Relaxed structures from a DFT study of K on Y's site in YOF (R-3m)

They can include metastable forms and reference structures, such as a clean host or a free molecule. Learned potentials proposed many of the starting structures, and made any amorphous part.

A periodic cell (F22KO22Y21, charge -2), relaxed in r2SCAN:
66
Lattice="7.5924 -6.5752 0 -7.5924 -2.1917 6.2998 -1.8981 -7.6711 -6.2998" pbc="T T T"
F 0.061 -8.798 -5.655
Y 1.932 -9.875 -4.582
Y 3.82 -13.167 -4.537
Y -1.889 -9.857 -4.549
O -1.889 -7.686 -4.199
O 0.061 -10.963 -4.038
O 3.833 -10.941 -4.031
O 1.929 -7.706 -4.042
O -1.898 -10.101 -2.366
O 0.005 -13.151 -2.289
O -5.722 -9.882 -2.319
O 1.919 -9.872 -2.322
O 5.692 -9.838 -2.298
O -3.998 -6.464 -2.346
O 0.208 -6.456 -2.347
Y -3.79 -10.956 -1.758
Y 1.893 -7.674 -1.751
Y 0.003 -10.953 -1.75
Y 3.793 -10.967 -1.746
Y -5.689 -7.67 -1.742
Y 5.688 -7.671 -1.734
Y -0.008 -4.388 -1.732
K -1.897 -7.674 -1.583
F -5.68 -12.076 -0.707
F -1.894 -12.1 -0.661
F -7.602 -8.776 -0.693
F 3.78 -8.766 -0.691
F -0.007 -2.169 -0.687
F 1.842 -12.035 -0.625
F -3.953 -8.847 -0.621
F 0.143 -8.849 -0.626
F 1.958 -5.447 -0.63
F -1.899 -5.31 -0.604
F -1.89 -14.223 0.667
F -3.769 -10.985 0.668
F -0.042 -10.958 0.707
F 1.9 -7.651 0.694
F 5.64 -7.694 0.654
F -5.73 -7.645 0.715
F -3.862 -4.38 0.694
F 0.042 -4.37 0.705
F 3.849 -4.386 0.681
F -1.908 -7.658 0.889
Y -1.899 -12.048 1.727
Y -3.804 -8.761 1.723
Y -0.02 -8.753 1.723
Y 3.772 -8.774 1.72
Y -5.728 -5.474 1.738
Y -1.904 -5.475 1.724
Y 1.921 -5.472 1.737
Y -7.603 -8.777 1.762
O -1.913 -9.866 2.3
O 1.862 -9.862 2.291
O -3.832 -6.554 2.302
O 0.024 -6.553 2.298
O 3.779 -6.609 2.271
O -7.619 -6.542 2.284
O -1.946 -3.293 2.251
O -3.796 -8.758 4.006
O -0.009 -8.758 4.003
O -5.704 -5.468 4.022
O -1.896 -5.49 3.999
Y -3.802 -6.574 4.561
Y 0.005 -6.564 4.568
Y -5.704 -3.28 4.567
F -1.892 -7.671 5.596

A periodic cell (F22KO22Y21), relaxed in r2SCAN with forces of up to 0.14 eV/Å left:
66
Lattice="7.5924 -6.5752 0 -7.5924 -2.1917 6.2998 -1.8981 -7.6711 -6.2998" pbc="T T T"
F -0.393 -8.532 -5.338
Y 3.647 -13.066 -4.824
Y 1.906 -9.831 -4.562
Y -1.961 -9.938 -4.49
O 3.788 -10.961 -4.051
O 0.043 -10.942 -4.055
O 1.915 -7.679 -4.058
O -2.383 -7.42 -3.628
O -3.421 -6.796 -2.694
O 0.023 -13.161 -2.28
O -1.885 -10.144 -2.337
O 1.966 -9.872 -2.312
O 5.705 -9.841 -2.323
O 0.21 -6.476 -2.333
Y 0.046 -10.979 -1.764
Y 3.887 -10.924 -1.785
Y -5.697 -7.771 -1.789
Y 5.716 -7.681 -1.775
Y -3.816 -10.953 -1.727
Y 1.918 -7.677 -1.736
Y -0.003 -4.386 -1.714
K -1.717 -7.795 -1.334
F 2.249 -12.268 -0.969
F -7.521 -8.795 -0.742
F 3.851 -8.778 -0.7
F 0.022 -2.192 -0.698
F -1.921 -12.165 -0.629
F -5.86 -11.914 -0.596
F 0.251 -8.925 -0.56
F -3.969 -8.796 -0.623
F 1.925 -5.432 -0.642
F -1.929 -5.329 -0.603
F 0.102 -11.133 0.569
F 3.774 -4.3 0.59
F -1.872 -14.402 0.666
F -3.777 -10.983 0.662
F -5.788 -7.613 0.726
F 1.94 -7.619 0.696
F 5.754 -7.622 0.653
F -3.908 -4.356 0.675
F 0 -4.341 0.739
F -1.9 -7.655 1.009
Y -1.884 -12.06 1.696
Y -3.792 -8.772 1.718
Y 3.764 -8.77 1.693
Y 0.008 -8.732 1.742
Y -5.71 -5.467 1.743
Y -1.942 -5.471 1.742
Y 1.88 -5.454 1.727
Y -7.551 -8.672 1.819
O -1.857 -9.912 2.249
O 1.856 -9.845 2.296
O -3.85 -6.563 2.284
O -7.626 -6.522 2.314
O 0.017 -6.524 2.31
O 3.783 -6.533 2.261
O -1.974 -3.289 2.251
O -3.82 -2.222 3.931
O -3.785 -8.774 3.986
O -0.018 -8.736 4.008
O -5.708 -5.46 3.987
O -1.954 -5.454 4.027
Y -3.848 -6.571 4.514
Y -5.736 -3.271 4.542
Y 0.006 -6.546 4.551
F -1.934 -7.648 5.51

A periodic cell (F22KO22Y21, charge +2, atomic moments summing to 1.7 μB), relaxed in r2SCAN with forces of up to 0.31 eV/Å left:
66
Lattice="7.5924 -6.5752 0 -7.5924 -2.1917 6.2998 -1.8981 -7.6711 -6.2998" pbc="T T T"
F 0.137 -8.78 -5.72
Y -1.69 -9.693 -4.908
Y 3.802 -13.184 -4.614
Y 1.91 -9.9 -4.481
O -1.854 -7.621 -4.308
O 3.839 -11.028 -3.956
O 1.895 -7.702 -4.031
O -0.08 -10.847 -3.865
O -2.638 -9.983 -2.877
O -3.972 -6.508 -2.361
O 0.164 -6.488 -2.373
O 1.988 -9.893 -2.284
O 5.724 -9.847 -2.287
O 0.071 -13.152 -2.223
Y 5.665 -7.658 -1.764
Y 3.889 -10.955 -1.706
Y -5.683 -7.76 -1.738
K -1.911 -7.702 -1.668
Y 1.895 -7.699 -1.735
Y 0.005 -4.394 -1.708
Y 0.216 -11.036 -1.609
Y -4.033 -11.099 -1.433
F -1.899 -11.698 -0.908
F 0.02 -2.137 -0.801
F 0.037 -8.936 -0.707
F -7.599 -8.812 -0.739
F 3.768 -8.804 -0.663
F -5.764 -12.152 -0.639
F -3.926 -8.95 -0.593
F -1.903 -5.395 -0.611
F 1.89 -5.429 -0.607
F 2.058 -11.92 -0.542
F -1.867 -14.036 0.546
F -0.015 -11.068 0.718
F 5.661 -7.84 0.709
F -5.72 -7.633 0.65
F 1.851 -7.646 0.659
F -0.043 -4.284 0.737
F -3.81 -11.119 0.785
F -1.905 -7.699 0.833
F 3.771 -4.355 0.77
F -3.497 -4.219 1.032
Y -3.813 -8.789 1.747
Y -0.052 -8.782 1.698
Y -7.556 -8.741 1.674
Y 3.628 -8.667 1.656
Y -1.881 -5.661 1.712
Y -1.861 -12.07 1.784
Y -5.677 -5.499 1.782
Y 1.881 -5.412 1.774
O 1.837 -9.855 2.228
O -1.926 -9.893 2.288
O -7.567 -6.588 2.331
O -3.811 -6.623 2.306
O 0.05 -6.558 2.293
O 3.759 -6.569 2.268
O -1.538 -3.084 2.613
O -3.798 -2.277 3.916
O -3.827 -8.792 4.032
O -0.041 -8.735 3.972
O -5.688 -5.473 4.016
O -1.93 -5.474 3.993
Y 0.014 -6.569 4.545
Y -5.734 -3.274 4.468
Y -3.84 -6.621 4.578
F -1.918 -7.691 5.641

A periodic cell (F22KO22Y21, charge +4, atomic moments summing to 1.8 μB), relaxed in r2SCAN with forces of up to 0.43 eV/Å left:
66
Lattice="7.5924 -6.5752 0 -7.5924 -2.1917 6.2998 -1.8981 -7.6711 -6.2998" pbc="T T T"
F 1.98 -11.977 -5.551
F 0.18 -8.762 -5.649
Y 4.09 -13.013 -4.935
Y -1.694 -9.667 -4.903
Y 1.948 -9.9 -4.459
O -1.8 -7.575 -4.294
O 1.984 -7.719 -3.954
O -0.124 -10.85 -3.883
O 3.904 -11.121 -3.818
O 2.816 -13.58 -3.231
O -2.89 -9.849 -2.998
O 0.178 -13.183 -2.264
O 1.987 -9.887 -2.273
O -5.692 -9.78 -2.349
O 3.817 -6.566 -2.2
O 0.174 -6.475 -2.23
O 5.747 -9.912 -2.138
K -1.83 -7.91 -1.67
Y 1.928 -7.657 -1.667
Y 5.725 -7.648 -1.731
Y 0.127 -4.356 -1.724
Y 0.218 -11.027 -1.608
Y 3.825 -10.863 -1.612
Y -4.009 -11.057 -1.413
Y -5.681 -7.744 -1.34
F -3.592 -6.402 -1.156
F -1.871 -11.548 -1.085
F 0.089 -2.11 -0.785
F -5.756 -12.086 -0.655
F 0.194 -8.91 -0.605
F 3.778 -8.766 -0.634
F -7.583 -8.745 -0.587
F 1.94 -5.341 -0.553
F 1.93 -11.958 -0.523
F -3.918 -9.005 -0.458
F -1.902 -13.868 0.472
F -0.239 -4.375 0.616
F 5.715 -7.726 0.663
F -3.736 -11.237 0.808
F -0.049 -11.043 0.752
F 2.036 -7.544 0.803
F -3.345 -4.25 0.792
F -1.84 -7.662 0.854
F -5.657 -7.649 0.852
Y 0.015 -8.777 1.712
Y 3.735 -8.766 1.691
Y -3.73 -8.771 1.842
Y -1.877 -5.654 1.817
Y -5.678 -5.491 1.804
Y 1.816 -5.334 1.751
Y -1.823 -12.052 1.898
Y -7.458 -8.764 1.856
O 3.895 -6.446 2.087
O 1.958 -9.867 2.21
O -7.55 -6.573 2.345
O 0.079 -6.521 2.292
O -1.866 -9.89 2.361
O -3.784 -6.582 2.355
O -1.65 -3.09 2.498
O 0.065 -8.715 3.975
O -5.652 -5.429 4.019
O -1.883 -5.431 4.004
Y 0.11 -6.538 4.501
Y -5.671 -3.23 4.506
Y -3.81 -6.576 4.6
F -1.817 -7.637 5.486

A periodic cell (F22KO22Y21, charge -1, atomic moments summing to 0.8 μB), relaxed in r2SCAN:
66
Lattice="7.5924 -6.5752 0 -7.5924 -2.1917 6.2998 -1.8981 -7.6711 -6.2998" pbc="T T T"
F -0.034 -8.747 -5.607
Y 3.718 -13.107 -4.566
Y -1.893 -9.975 -4.566
Y 1.914 -9.851 -4.586
O 3.807 -10.928 -4.052
O -1.895 -7.688 -4.12
O 1.942 -7.687 -4.053
O 0.053 -10.977 -4.043
O -1.897 -10.059 -2.392
O -3.952 -6.484 -2.393
O 0.176 -6.48 -2.387
O 0.009 -13.151 -2.29
O -5.71 -9.876 -2.326
O 1.921 -9.862 -2.326
O 5.691 -9.852 -2.312
Y 0.018 -10.951 -1.746
Y 3.805 -10.964 -1.749
Y -3.8 -10.949 -1.749
Y -5.681 -7.672 -1.749
Y 1.896 -7.675 -1.744
Y 5.693 -7.674 -1.735
Y -0.012 -4.39 -1.745
K -1.893 -7.671 -1.517
F -1.89 -12.102 -0.667
F -5.713 -12.044 -0.685
F 1.874 -12.039 -0.665
F -7.575 -8.763 -0.693
F 3.808 -8.759 -0.681
F 1.925 -5.457 -0.656
F -0.011 -2.196 -0.682
F -3.941 -8.835 -0.629
F 0.137 -8.843 -0.631
F -1.902 -5.318 -0.614
F -1.887 -14.317 0.701
F -3.765 -10.982 0.66
F -0.023 -10.967 0.69
F 1.906 -7.654 0.684
F 5.722 -7.653 0.694
F -5.706 -7.631 0.705
F -3.855 -4.378 0.687
F 0.034 -4.397 0.703
F 3.815 -4.38 0.674
F -1.899 -7.666 0.908
Y -1.897 -12.048 1.72
Y -3.778 -8.764 1.727
Y -0.009 -8.758 1.73
Y 3.781 -8.774 1.715
Y -7.499 -8.713 1.74
Y -5.711 -5.451 1.733
Y -1.92 -5.494 1.734
Y 1.9 -5.494 1.738
O -1.939 -3.311 2.247
O -1.897 -9.879 2.302
O 1.876 -9.848 2.294
O -3.836 -6.556 2.304
O 0.016 -6.559 2.311
O 3.77 -6.6 2.259
O -7.601 -6.536 2.268
O -3.792 -8.762 4.006
O -0.007 -8.762 4.017
O -5.709 -5.463 4.016
O -1.909 -5.481 4.011
Y -3.815 -6.571 4.556
Y 0.003 -6.566 4.57
Y -5.703 -3.276 4.566
F -1.909 -7.663 5.603

A periodic cell (F22KO22Y21, charge +1, atomic moments summing to 0.8 μB), relaxed in r2SCAN with forces of up to 0.42 eV/Å left:
66
Lattice="7.5924 -6.5752 0 -7.5924 -2.1917 6.2998 -1.8981 -7.6711 -6.2998" pbc="T T T"
F -0.425 -8.53 -5.255
Y 3.607 -13.032 -4.88
Y -1.932 -10.049 -4.546
Y 1.913 -9.827 -4.549
O 0.064 -10.979 -4.058
O 1.938 -14.175 -3.972
O 3.78 -11.002 -3.991
O -2.382 -7.416 -3.576
O -3.324 -6.848 -2.758
O -1.883 -10.125 -2.37
O 0.168 -6.497 -2.373
O -0.003 -13.172 -2.254
O 1.948 -9.821 -2.303
O 5.712 -9.822 -2.317
Y 0.039 -10.971 -1.766
Y 5.732 -7.666 -1.777
Y -3.81 -10.953 -1.729
Y 3.859 -10.789 -1.707
Y -5.792 -7.797 -1.713
Y 1.908 -7.639 -1.74
Y -0.019 -4.404 -1.729
K -1.679 -7.827 -1.292
F 2.306 -12.28 -1.075
F -7.548 -8.822 -0.688
F 3.872 -8.72 -0.668
F 1.912 -5.457 -0.658
F 0.027 -2.212 -0.675
F -1.937 -12.163 -0.625
F -5.877 -11.906 -0.572
F -3.956 -8.781 -0.649
F -1.978 -5.348 -0.637
F 0.28 -8.921 -0.528
F 0.12 -11.162 0.545
F 3.765 -4.306 0.573
F -1.889 -14.429 0.722
F -3.774 -11 0.677
F -5.773 -7.576 0.678
F 1.973 -7.605 0.733
F 5.812 -7.588 0.719
F -0.005 -4.402 0.716
F -3.933 -4.33 0.661
F -1.887 -7.657 1.022
Y -1.883 -12.067 1.705
Y -3.759 -8.78 1.714
Y 3.774 -8.759 1.731
Y -1.953 -5.485 1.739
Y 1.888 -5.48 1.747
Y -7.468 -8.654 1.767
Y 0.024 -8.727 1.757
Y -5.71 -5.45 1.755
O -5.651 -9.852 2.224
O -1.835 -9.918 2.25
O -1.979 -3.306 2.246
O 1.864 -9.845 2.309
O -3.858 -6.563 2.27
O -7.618 -6.521 2.306
O 0.013 -6.525 2.325
O -3.772 -8.772 3.975
O -0.01 -8.733 4.025
O -5.722 -5.467 3.991
O -1.972 -5.455 4.026
O -3.83 -2.227 3.955
Y -3.865 -6.573 4.497
Y -5.742 -3.292 4.546
Y -0.023 -6.538 4.554
F -1.942 -7.646 5.503

A periodic cell (F22KO22Y21, charge +3, atomic moments summing to 0.9 μB), relaxed in r2SCAN with forces of up to 0.47 eV/Å left:
66
Lattice="7.5924 -6.5752 0 -7.5924 -2.1917 6.2998 -1.8981 -7.6711 -6.2998" pbc="T T T"
F 0.15 -8.779 -5.698
Y -1.694 -9.715 -4.91
Y 3.784 -13.237 -4.69
Y 1.861 -9.925 -4.43
O -1.871 -7.621 -4.348
O 3.81 -11.118 -3.897
O 1.807 -7.626 -3.949
O -0.093 -10.838 -3.829
O -2.8 -9.923 -2.952
O 0.273 -6.615 -2.472
O -3.922 -6.393 -2.426
O 5.727 -9.844 -2.278
O 0.064 -13.147 -2.219
O 2.023 -9.885 -2.249
Y 5.69 -7.651 -1.769
Y 0.036 -4.41 -1.752
K -1.89 -7.769 -1.692
Y -5.688 -7.726 -1.748
Y 0.225 -11.035 -1.586
Y 3.931 -10.909 -1.586
Y 1.973 -7.735 -1.615
Y -4.05 -11.08 -1.403
F -1.911 -11.571 -0.915
F -7.608 -8.795 -0.751
F 0.032 -2.162 -0.804
F 0.076 -8.924 -0.67
F -1.803 -5.453 -0.664
F -5.777 -12.162 -0.639
F 2.056 -11.977 -0.556
F -3.918 -8.925 -0.578
F 3.807 -8.77 -0.629
F 1.875 -5.47 -0.617
F -1.907 -13.991 0.517
F -0.014 -11.071 0.729
F 5.672 -7.828 0.693
F 1.883 -7.658 0.71
F -5.723 -7.646 0.651
F -0.012 -4.294 0.73
F -1.906 -7.699 0.835
F 3.749 -4.348 0.777
F -3.887 -11.133 0.864
F -3.495 -4.246 0.893
Y -7.629 -8.693 1.574
Y -0.041 -8.789 1.706
Y 3.663 -8.699 1.715
Y -1.863 -5.65 1.699
Y -1.864 -12.05 1.801
Y -3.807 -8.75 1.768
Y -5.7 -5.519 1.776
Y 1.884 -5.422 1.784
O 1.864 -9.882 2.232
O -1.929 -9.884 2.284
O -7.609 -6.591 2.315
O -3.802 -6.599 2.303
O 0.05 -6.562 2.285
O 3.777 -6.586 2.284
O -1.624 -3.114 2.552
O -3.811 -8.789 4.035
O -0.025 -8.738 3.974
O -5.698 -5.499 4.008
O -1.919 -5.444 3.985
O -3.813 -2.256 3.961
Y 0.007 -6.568 4.523
Y -5.732 -3.288 4.474
Y -3.834 -6.611 4.568
F -1.919 -7.672 5.61

A periodic cell (F22KO22Y21, charge +3, atomic moments summing to 2.6 μB), relaxed in r2SCAN with forces of up to 0.53 eV/Å left:
66
Lattice="7.5924 -6.5752 0 -7.5924 -2.1917 6.2998 -1.8981 -7.6711 -6.2998" pbc="T T T"
F 0.139 -8.801 -5.717
Y -1.689 -9.716 -4.888
Y 3.808 -13.244 -4.684
Y 1.898 -9.931 -4.448
O -1.841 -7.636 -4.331
O 1.899 -7.728 -4.033
O 3.828 -11.135 -3.868
O -0.078 -10.845 -3.835
O -2.795 -9.923 -2.943
O 0.144 -6.371 -2.456
O -3.936 -6.368 -2.427
O 5.728 -9.833 -2.259
O 0.085 -13.16 -2.227
O 2.011 -9.871 -2.249
Y -5.681 -7.731 -1.759
Y 5.675 -7.626 -1.773
K -1.916 -7.706 -1.677
Y 1.925 -7.672 -1.746
Y 0.233 -11.041 -1.594
Y 3.9 -10.888 -1.565
Y 0.001 -4.325 -1.608
Y -4.046 -11.092 -1.419
F -1.892 -11.606 -0.996
F -7.597 -8.799 -0.751
F 0.016 -2.108 -0.784
F 0.034 -8.927 -0.707
F 3.777 -8.731 -0.66
F -5.778 -12.15 -0.641
F -3.916 -8.949 -0.58
F 1.878 -5.455 -0.611
F -1.86 -5.401 -0.59
F 2.059 -11.969 -0.541
F -1.878 -13.991 0.529
F -5.715 -7.645 0.647
F 5.667 -7.831 0.7
F 1.851 -7.656 0.67
F -0.007 -4.28 0.744
F -3.786 -11.252 0.812
F -0.027 -11.178 0.761
F -1.907 -7.697 0.84
F 3.779 -4.363 0.759
F -3.533 -4.237 0.925
Y -7.542 -8.813 1.575
Y -3.806 -8.783 1.747
Y -0.047 -8.779 1.695
Y 3.632 -8.68 1.678
Y -1.879 -5.655 1.726
Y -1.868 -12.089 1.838
Y -5.667 -5.524 1.797
Y 1.899 -5.426 1.781
O 1.842 -9.88 2.218
O -1.929 -9.909 2.28
O -3.809 -6.609 2.309
O 3.783 -6.584 2.271
O 0.05 -6.55 2.284
O -7.555 -6.71 2.397
O -1.619 -3.11 2.555
O -3.815 -2.254 3.936
O -3.828 -8.773 4.02
O -0.032 -8.722 3.959
O -5.708 -5.474 4.025
O -1.931 -5.46 3.996
Y 0.015 -6.551 4.528
Y -5.733 -3.269 4.462
Y -3.843 -6.603 4.583
F -1.909 -7.68 5.615

A periodic cell (F22KO22Y21, charge +1, atomic moments summing to 0.9 μB), relaxed in r2SCAN with forces of up to 0.37 eV/Å left:
66
Lattice="7.5924 -6.5752 0 -7.5924 -2.1917 6.2998 -1.8981 -7.6711 -6.2998" pbc="T T T"
F 0.139 -8.786 -5.717
Y -1.696 -9.691 -4.905
Y 3.78 -13.153 -4.538
Y 1.931 -9.898 -4.487
O -1.853 -7.615 -4.317
O 3.861 -10.98 -3.999
O 1.918 -7.713 -4.04
O -0.08 -10.847 -3.87
O -2.666 -9.975 -2.9
O 0.181 -6.498 -2.356
O 1.982 -9.899 -2.293
O 5.728 -9.849 -2.288
O -3.999 -6.515 -2.35
O 0.068 -13.151 -2.219
Y 3.878 -11.003 -1.754
Y 5.659 -7.672 -1.751
Y -5.652 -7.739 -1.745
K -1.918 -7.725 -1.668
Y 1.873 -7.691 -1.742
Y 0.007 -4.435 -1.731
Y 0.22 -11.037 -1.62
Y -4.029 -11.092 -1.455
F -1.895 -11.686 -0.927
F 0.023 -2.142 -0.798
F 0.034 -8.944 -0.704
F -7.594 -8.817 -0.733
F 3.763 -8.819 -0.664
F -5.755 -12.154 -0.641
F -3.929 -8.952 -0.591
F -1.908 -5.388 -0.601
F 1.911 -5.431 -0.59
F 2.044 -11.906 -0.526
F -1.85 -14.024 0.536
F -0.021 -11.041 0.711
F 5.658 -7.838 0.7
F 1.837 -7.662 0.655
F -5.712 -7.63 0.659
F -0.029 -4.296 0.73
F -3.799 -11.089 0.756
F -1.899 -7.692 0.836
F 3.771 -4.355 0.781
F -3.511 -4.232 1.047
Y -3.813 -8.786 1.748
Y -0.052 -8.782 1.703
Y -7.539 -8.719 1.73
Y 3.632 -8.676 1.655
Y -1.878 -5.65 1.712
Y -1.862 -12.057 1.779
Y -5.685 -5.5 1.785
Y 1.881 -5.415 1.778
O 1.83 -9.855 2.237
O -1.929 -9.877 2.296
O -7.571 -6.559 2.308
O -3.807 -6.622 2.314
O 0.049 -6.56 2.302
O 3.731 -6.591 2.253
O -1.558 -3.101 2.574
O -3.801 -2.284 3.917
O -3.825 -8.793 4.038
O -0.041 -8.739 3.98
O -5.682 -5.478 4.022
O -1.926 -5.482 3.997
Y -5.732 -3.274 4.477
Y -3.834 -6.63 4.584
Y 0.019 -6.579 4.563
F -1.917 -7.69 5.654

A periodic cell (F44KO44Y43, charge -2), relaxed in r2SCAN:
132
Lattice="-1.8981 -1.0959 12.5995 -11.3886 2.1917 -6.2998 3.7962 -10.9587 -6.2998" pbc="T T T"
O -7.591 -8.771 -10.514
O -5.487 -7.556 -8.66
O -7.588 -4.365 -8.612
Y -3.805 -8.767 -8.047
Y -5.694 -5.495 -8.044
K -7.59 -8.77 -7.893
F -1.886 -9.872 -6.982
F -9.483 -3.282 -6.975
F -3.745 -6.547 -6.932
F -7.588 -6.413 -6.91
F -9.431 1.063 -5.654
F -0.002 -8.763 -5.611
F -3.76 -8.74 -5.59
F -9.53 -5.468 -5.586
F -5.648 -5.466 -5.588
F -1.869 -5.467 -5.589
F -7.563 -2.211 -5.634
F -7.591 -8.766 -5.402
Y -5.699 -9.857 -4.579
Y -1.892 -9.865 -4.565
Y -7.592 -6.584 -4.578
Y -3.778 -6.573 -4.555
Y -9.493 -3.283 -4.569
Y -5.682 -3.3 -4.575
Y -7.572 -0.011 -4.586
Y 1.912 -9.876 -4.538
Y 0.016 -6.581 -4.549
O -9.441 -1.107 -4.052
O -5.663 -7.655 -3.992
O -1.882 -7.669 -3.99
O 1.915 -7.637 -4.031
O -7.59 -4.383 -4.019
O -3.775 -4.378 -3.996
O -5.667 -1.112 -4.025
O 1.694 -9.752 -2.354
O -11.389 -0.236 -2.365
O -5.688 -9.865 -2.292
O -1.904 -9.863 -2.291
O -7.595 -6.576 -2.294
O -3.783 -6.573 -2.274
O 0.002 -6.571 -2.274
O -9.492 -3.29 -2.304
O -5.695 -3.296 -2.305
O -1.892 -3.288 -2.281
O -7.563 -0.014 -2.327
O -3.794 -0.002 -2.293
Y -7.598 -4.381 -1.751
Y -9.496 -1.084 -1.755
Y -5.698 -1.098 -1.752
Y -9.497 -7.668 -1.729
Y -5.694 -7.673 -1.737
Y -1.885 -7.678 -1.723
Y 1.906 -7.689 -1.737
Y -3.795 -4.384 -1.734
Y 0.008 -4.385 -1.718
Y -1.893 -1.093 -1.727
F -7.59 -8.766 -0.704
F -3.797 -8.771 -0.686
F -9.495 -5.455 -0.709
F -5.705 -5.483 -0.701
F -1.896 -5.477 -0.678
F -7.589 -2.196 -0.703
F -3.819 -2.209 -0.712
F 0.002 -2.189 -0.696
F -0.05 -8.745 -0.631
F -9.341 1.014 -0.621
F -1.956 -1.124 0.648
F -0.033 -10.935 0.715
F -5.692 -7.669 0.677
F -1.926 -7.659 0.703
F -9.492 -7.617 0.652
F -7.597 -4.367 0.654
F -3.822 -4.403 0.662
F -0.003 -4.388 0.686
F -9.495 -1.129 0.701
F -5.719 -1.106 0.66
Y -3.808 -8.771 1.74
Y -0.014 -8.758 1.747
Y -9.491 -5.472 1.722
Y -5.711 -5.489 1.729
Y -1.912 -5.47 1.741
Y -11.386 -2.198 1.742
Y -7.599 -2.192 1.72
Y -3.815 -2.2 1.718
Y -7.606 -8.779 1.755
Y -0.001 -2.179 1.755
O -5.66 -9.899 2.253
O -1.912 -9.86 2.306
O 1.868 -9.844 2.308
O -3.808 -6.575 2.295
O -0.017 -6.564 2.3
O -7.607 -6.536 2.257
O -9.487 -3.283 2.289
O -5.716 -3.302 2.273
O -1.949 -3.299 2.253
O -11.385 -0.028 2.306
O -7.59 -0.003 2.285
O -3.832 -0.035 2.258
O -3.79 -8.762 4.014
O -0.016 -8.754 4.024
O -5.69 -5.477 4.002
O -1.912 -5.483 4.012
O -11.381 -2.203 4.025
O -7.582 -2.196 3.994
O -3.82 -2.21 3.978
Y -1.903 -9.864 4.575
Y -3.807 -6.575 4.57
Y -0.007 -6.557 4.567
Y -9.479 -3.3 4.558
Y -5.688 -3.292 4.553
Y -1.892 -3.277 4.553
Y -11.385 -0.003 4.571
Y -7.585 -0.006 4.555
Y -3.784 -0.004 4.556
F -0.003 -10.957 5.598
F -1.905 -7.669 5.625
F -7.576 -4.38 5.612
F -3.804 -4.391 5.626
F -9.456 -1.111 5.589
F -5.694 -1.112 5.614
F -0.001 -4.427 5.657
F -2.045 -1.181 5.685
F -0.008 -6.576 6.986
F -5.679 -3.295 6.984
F -1.891 -3.327 7.014
F -7.561 -0.008 6.965
Y -3.779 -4.382 8.043
Y -5.683 -1.093 8.033
Y -1.889 -1.088 8.027
O -1.89 -5.487 8.617
O -3.793 -2.194 8.595
O -1.894 -1.095 10.309
